DFT results

[BLYP] α-bismuth triborate (space group C2) (remark: it relaxed far from the starting structure): low-frequency dielectric constant = 8.2; vs measured: static permittivity 13.8 (α, single crystal, 298 K, component eps33, constant stress)
[r2SCAN0] tetragonal sodium thiophosphate (remark: the highest of several in any direction): Γ-point LO phonon wavenumber = 590 cm-1
[HSE06] BeSO4 (space group I-4): theoretical minimum direct band gap = 9.20 eV
[PBE] monoclinic tungsten trioxide (space group P21/c): average volume per atom = 14.3 Å³/atom; vs measured: volume 13.22 Å³/atom (diffraction)